- C9H9N3O6 (P-1, No. 2): r2SCAN with spin–orbit coupling r²SCAN energy gap with spin-orbit interaction 2.58 eV
- Sr2(HF2)(PF6)F2 (P-1, No. 2): r2SCAN with spin–orbit coupling r²SCAN energy gap with spin-orbit interaction 7.55 eV
- Ca2BiAt (R-3m, No. 166): r2SCAN with spin–orbit coupling r²SCAN energy gap with spin-orbit interaction 0.82 eV
- RbK2PaS4 (P2/m, No. 10): r2SCAN with spin–orbit coupling r²SCAN energy gap with spin-orbit interaction 1.51 eV
- BaAl2O(BO3)2 (R32, No. 155): r2SCAN with spin–orbit coupling r²SCAN energy gap with spin-orbit interaction 5.27 eV; vs expt.: optical gap = 6.19 eV
- RaPb2Br6 (P-31m): r2SCAN with spin–orbit coupling r²SCAN energy gap with spin-orbit interaction 2.99 eV
- C22H32CdN12O10 (P-1, No. 2): r2SCAN with spin–orbit coupling r²SCAN energy gap with spin-orbit interaction 3.02 eV
- C2H6OSe (P-1, No. 2): r2SCAN with spin–orbit coupling r²SCAN energy gap with spin-orbit interaction 4.12 eV
- PbTiF6 (R-3m): r2SCAN with spin–orbit coupling r²SCAN energy gap with spin-orbit interaction 4.72 eV
- Rb2Hg3Te4 (Pbcn): r2SCAN with spin–orbit coupling r²SCAN energy gap with spin-orbit interaction 1.38 eV
- LiSrB3S6 (Cc, No. 9): r2SCAN with spin–orbit coupling r²SCAN energy gap with spin-orbit interaction 3.23 eV
- Cs2SeI4 (I4/mmm): r2SCAN with spin–orbit coupling r²SCAN energy gap with spin-orbit interaction 1.68 eV
- Nb2Se9 (C2/c, No. 15): r2SCAN with spin–orbit coupling r²SCAN energy gap with spin-orbit interaction 0.84 eV
- NaSbP2S6 (P21/c): r2SCAN with spin–orbit coupling r²SCAN energy gap with spin-orbit interaction 2.26 eV
- alpha-barium hexafluorozirconate: r2SCAN with spin–orbit coupling r²SCAN energy gap with spin-orbit interaction 7.26 eV
- RbBiCl4 (C2/c, No. 15): r2SCAN with spin–orbit coupling r²SCAN energy gap with spin-orbit interaction 3.04 eV